formula  symmetry  case  functional  remark  calculated E<sub>gap</sub> [eV]  experiment
Pd<sub>5</sub>Ag<sub>4</sub>Zn (110) surface  P4/mmm  6.0 Å film  r2SCAN  -  0.00  -
Sc<sub>5</sub>Pd<sub>4</sub>Zn  P4/mmm  -  HSE06  -  0.00  -
β-Nb2C  P-31m  -  HSE06  -  0.00  NbC0.5 (alloy, orthorhombic): band gap 0 eV (a metal, no gap)
Mo2CoB2  -  (100) film, about 11 Å thick, with Rh for the outermost Co  HSE06  -  0.00  -
hexagonal WC  -  -  HSE12  -  0.00  band gap 0 eV (a metal, no gap)
IrNi<sub>3</sub>CuAl<sub>5</sub> (110) surface  P4mm  6.2 Å film  LDA  -  0.00  -
RaMgSbH  P3m1  -  SCAN0  -  3.21  -
TiNb<sub>2</sub>Ru<sub>6</sub>Al<sub>3</sub>  Immm  -  HSE06  -  0.00  -
Ag<sub>2</sub>CdSiS<sub>3</sub>Se (010) surface  Cm  3.9 Å film  r2SCAN  -  2.30  -
Sr<sub>2</sub>HgAsSb (100) surface  Cmc2<sub>1</sub>  6.9 Å film  sX-LDA  -  1.09  -
Ta4C2SbAs  P-6m2  (11-20) surface, 5.0 Å film  PBEsol  -  0.00  -
ordered Ba<sub>0.5</sub>Ca<sub>0.5</sub>As  P-6m2  -  HSE12  -  0.78  -
Na<sub>4</sub>InBr<sub>5</sub> (001) surface  I4/m  12.2 Å film  HSE06  -  4.13  -
TiAuAl (11-20) surface  P6<sub>3</sub>/mmc  6.6 Å film  HSE12s  -  0.00  -
LaIr<sub>2</sub>In<sub>2</sub> (100) surface  I4/mmm  6.4 Å film  HSE06  -  0.00  -
Hg2Zn3Te5  Cm  (010) surface, 8.8 Å film  HSE06  -  1.95  -
ordered PbSn₄Se₀.₅S₀.₅Te₄  Cmmm  -  AM05  -  0.00  -
SrCd<sub>2</sub>  -  (110)-oriented film, about 11 Å thick, with Zn for the outermost Cd  HSE06  -  0.00  -
Cd4HgS2Se3  Cm  -  B1WC  -  0.92  -
HfNbCSn (11-20) surface  P-3m1  8.2 Å film  SG4  -  0.00  -
CdZnSSe  Pmn21  (100) surface, 14.2 Å film  HISS  -  3.04  Cd0.5Zn0.5S0.5Se0.5 (wurtzite, P63mc): band gap 2.45 eV (film, 300 K, optical transmission)
Li2AgAsS4  I-42m  (100) surface, 8.3 Å film  sX-LDA  -  1.73  -
La<sub>2</sub>RuFeSi<sub>4</sub> (010) surface  Amm2  4.2 Å film  PBEsol  -  0.00  -
Ta<sub>2</sub>PtPd<sub>4</sub> (100) surface  C2/m  8.9 Å film  HSE06  -  0.00  -
TlCl (001) surface  Fm-3m  9.5 Å film  evGW0@r2SCAN  -  5.29  bulk TlCl (cubic, Pm-3m): band gap 3.2 eV
CsPS3  Immm  -  HSE06  -  3.10  -
CuSO<sub>4</sub>  P2<sub>1</sub>/m  freestanding sheet, 2 layers  HSE06+D3(BJ)  not the ground state  3.44  -
CaMgF4  -  (001) film, about 8 Å thick (on the ordered crystal's own axes), with Br for the outermost F  HSE06  -  5.83  -
CoNiSi (001) surface  Pnma  10.5 Å film  HSE06  -  0.00  -
Tb<sub>2</sub>Fe<sub>2</sub>CSi<sub>2</sub> (010) surface  C2/m  3.9 Å film  PBEsol  -  0.00  -
Sc<sub>3</sub>Se<sub>2</sub>S  Immm  -  HSE06  -  0.00  -
Hf<sub>4</sub>InGaN<sub>2</sub> (11-20) surface  P-6m2  8.0 Å film  HSE06  -  0.00  -